DFT results

GaSe (P-6m2), sheet, 1 layer by DFT (LDA) => valence band maximum below the vacuum level 6.06 eV; vs observed: GaSe (P-6m2): ionisation energy 5.4 eV (ultraviolet photoemission in ultrahigh vacuum)
zinc-blende AlAs (F-43m), (110) surface, 10.1 Å film by PBE+D4 => valence band maximum below the vacuum level 5.39 eV; vs observed: AlAs (F-43m): ionisation energy 6 eV
HfZrS2Se2 (Cm), sheet, 2 layers by HSE06@PBE => valence band maximum below the vacuum level 6.29 eV
AlB3N2P2 (Cm, no. 8), (010) surface plane, 4.6 Å thick by DFT-r2SCAN => valence band maximum below the vacuum level 5.50 eV